- polarite (BiPd): r²SCAN volume 21.5 Å³ per atom; vs lab value: volume 20.90 Å³/atom (diffraction)
- MoCrO6 (Amm2): LAK hole mass (harmonic mean over directions) 1.525 m_e
- Na3Ta2NbO9 (P-3m1): HSE06@PBE calculated smallest direct gap 4.033 eV
- body-centered cubic Mo: SevenNet-l3i5 (machine-learned potential) volume 15.9 Å³ per atom; vs lab value: volume 15.57 Å³/atom (diffraction)